Simulation summary

Within r2SCAN+rVV10, Co1 O4 Sb1 [I-4m2] (+1.6% (100) biaxial strain) is found to have a theoretical energy gap of 0.00 eV. Pb1 Se1 Sn1 Te1 [R3m] (-1.2% uniaxial deformation along [0001]) was studied in rev-vdW-DF2 (remark: doubtful: the gap is so narrow that the bands may be crossed or inverted), where its theoretical energy gap equals 0.14 eV. Within vdW-DF-cx, Ca1 O2 Se1 Ti1 [Amm2] (P = 10 GPa) is found to have a theoretical energy gap of 1.39 eV. Within HSE06@PBE, C1 O4 Sn1 [R-3m] is found to have a theoretical energy gap of 3.66 eV. N7 Nb4 Ta3 [I4/mmm] (-2% (001) biaxial strain) was studied in DFT-PBE, where its theoretical energy gap equals 0.00 eV. Within hybrid DFT (HSE06), Ge3 Si1 [C2/m] (+2% uniaxial deformation along [001]) is found to have a theoretical energy gap of 0.83 eV. Within r2SCAN+rVV10, C1 Ge1 Sn1 Ta1 [Pmm2] (with the lattice vectors of GePbCSn) is found to have a theoretical energy gap of 0.00 eV. Within PBE+D3(BJ), N4 Sn3 [I-43d] (P = 20 GPa) is found to have a theoretical energy gap of 1.34 eV. When N4 Sn3 (Fd-3m) at ambient pressure is measured, the band gap is 1.6 eV (powder, soft X-ray absorption and emission spectroscopy). Within optB88-vdW, Ge3 Pd2 Pt4 [Amm2] (with the lattice vectors of Pt4Ni2Ge3) is found to have a theoretical energy gap of 0.00 eV. Within HSE06@PBE, Mg1 O2 Zn1 [P-4m2] is found to have a theoretical energy gap of 3.61 eV. When Mg0.5Zn0.5O (alloy) is measured, the band gap is 4.5 eV (film). A15 Mo3Al [Pm-3n] was studied in DFT-PBE, where its theoretical energy gap equals 0.00 eV. In the lab, it shows a band gap of 0 eV (a metal, no gap). w-BN [P63mc] (-1.5% uniaxial strain along [11-20]) was studied in HSE06@PBE, where its theoretical energy gap equals 6.44 eV. As measured, unstrained BN (adamantine) has a band gap of 6.5 eV (300 K).